Calculated properties

LDA gives YPd₂Pb₂ in I4/mmm, no. 139 a density of states within about 0.2 eV of the Fermi level of 0.544 states/eV per atom.

HSEsol gives BeMg₆Te₇ in R3, no. 146 a computed band gap of 3.3 eV.

r²SCAN+D3(BJ) gives 1T-platinum diselenide in P3̄m1, no. 164 (+2.25% (0001) biaxial strain, out-of-plane dimension fixed) a density of states within about 0.2 eV of the Fermi level of 0.150 states/eV per atom, a mean Fermi velocity of 3.390 10⁵ m/s, an energy relative to the unstrained cell of 15.05 meV/atom and a mean in-plane stress, positive in tension of 4.969 GPa.

PBEsol gives SiSn in P6₃mc, no. 186 (remark: doubtful: the gap is so narrow that the bands may be crossed or inverted) a computed smallest direct gap of 0.135 eV.

GW (G0W0 from r²SCAN) predicts that Mg₄Sn₃S₇ in Imm2, no. 44 (external pressure of 0.5 GPa) has a computed band gap of 0.6 eV.

HSE06 predicts that TiSnPtS6 in P-31c (on the lattice of HfSnPtS6) has a computed smallest direct gap of 1.730 eV.

r²SCAN+D3(BJ) gives tetradymite-type Sb₂SeTe₂ (-1% biaxial strain parallel to (112̄0)) a volume of 30 Å³/atom. When unstrained Sb2SeTe2 (R-3m) is measured, the volume is 30.32 Å³/atom (302 K, diffraction).

PBEsol predicts that W₃SiC in Cmcm, no. 63 has a density of 15.10 g/cm³, a mean distance to the nearest neighbour of 2.182 Å, a lattice constant a of 3.032 Å, a lattice constant b of 10.76 Å, a lattice constant c of 7.973 Å and a mean distance from the W site to its 2 nearest neighbours of 2.095 Å.

HSE06 gives Li₃La₃Pd₂PtSi₃ in Imm2, no. 44 a computed smallest direct gap of 0.634 eV.

r2SCAN gives WTi₂Si₂C₅ in R3m, no. 160 a volume of 12 Å³/atom.

TPSS gives HfGe in P6₃/mmc, no. 194 a volume of 20 Å³/atom.

HSE06 predicts that HfGeTe₄ in Cmc2₁, no. 36 (external pressure of 1.5 GPa) has a computed smallest direct gap of 0.727 eV.

r2SCAN predicts that Ir₃Rh in I4/mmm, no. 139 has a volume of 14 Å³/atom.

r2SCAN gives SrIrGe3 in I4mm (+1.5% uniaxial strain along [110], other dimensions held) a density of states within about 0.2 eV of the Fermi level of 0.326 states/eV per atom, an energy relative to the unstrained cell of 1.833 meV/atom and a uniaxial stress, positive in tension of 2.093 GPa.

WC predicts that HfPd₄Al₃ in R3̄m, no. 166 has a density of states within about 0.2 eV of the Fermi level of 0.476 states/eV per atom.

PET-OMAD-S (machine-learned potential) gives Cd₂Sn₂STe₃ in Pmmm, no. 47 (remark: without LO-TO splitting) a highest zone-center phonon frequency of 160 cm-1.

PBEsol predicts that Ba₆SSe₃Te₂ in C2/m, no. 12 (-2.4% biaxial strain parallel to (100)) has an energy relative to the unstrained cell of 14.81 meV/atom and a mean in-plane stress, positive in tension of -2.776 GPa.

bond-order (force field) gives ZnTe in P63mc a volume of 27 Å³/atom. In experiments on ZnTe (F-43m), the volume is 28.08 Å³/atom (diffraction).

HSE06 gives α-niobium dioxide (external pressure of 1.5 GPa) a change in volume of -0.560 %.

DD-r²SCANH gives Ga₃AlP₂As₂ in Fmm2, no. 42 (+1% biaxial strain parallel to (100)) a computed smallest direct gap of 2.091 eV.

PBEsol gives CrSe in P63/mmc a lattice constant a of 3.680 Å, a lattice constant c of 5.819 Å, a density of 6.374 g/cm³ and a mean distance to the nearest neighbour of 2.575 Å. When it is measured, a = 3.69, c = 6.05 Å (NiAs type) and the density is 6.1 g/cm³.

r²SCAN+rVV10 gives CoI3 in C2/m (+0.8% uniaxial strain along [010]) (remark: doubtful) a hole mass (harmonic mean over directions) of 1.315 m_e.

HSE06 predicts that Pb2CaNBi in P4/mmm has a density of states within about 0.2 eV of the Fermi level of 0.180 states/eV per atom.

WC gives ZrTaNb in P3m1, no. 156 a reflectance at 589 nm of 54.48 %, a refractive index at 589 nm of 2.429, an extinction coefficient at 589 nm of 3.096, a refractive index at 193 nm of 0.816 and an extinction coefficient at 193 nm of 2.565.

PBEsol gives TiCo7 in P-6m2 (+1.5% biaxial strain in the (0001) plane) (remark: doubtful) a strain normal to the (0001) plane of -0.921 %.

LDA gives a sheet of InTe (on the lattice of InSe) an ionization energy of 4.9 eV.

r²SCAN+rVV10 gives LiS₈ in Cm, no. 8 a density of states within about 0.2 eV of the Fermi level of 0.195 states/eV per atom.

r2SCAN gives CrPt6Cu in P4/mmm (P4/mmm order with 33% unlike pairs) a density of states within about 0.4 eV of the Fermi level of 0.970 states/eV per atom, a spin polarisation near the Fermi level of 22.13 % and a largest spin moment on one atom of 2.677 μB.

rVV10 predicts that Os₂Fe₄GaSn in Amm2, no. 38 (+2.4% (010) biaxial strain, out-of-plane dimension fixed) has a computed band gap of 0.0 eV.

PBEsol gives InAlPAs in Pmn21 (remark: without LO-TO splitting) a highest zone-center phonon frequency of 415 cm-1.

PBEsol gives Sc₃P₂Bi in P6₃/mmc, no. 194 (-4.5% [0001] uniaxial strain, lateral dimensions fixed) an energy relative to the unstrained cell of 20.15 meV/atom and a uniaxial stress, positive in tension of -7.114 GPa.

HSE06 predicts that CsKI2O6 in Pm (+1.5% biaxial strain in the (001) plane) has a lattice constant a of 4.648 Å, a lattice constant b of 6.586 Å, a lattice constant c of 6.524 Å, a density of 4.341 g/cm³, a mean distance to the nearest neighbour of 2.050 Å and a shortest distance from K to its first shell of neighbours of 2.922 Å.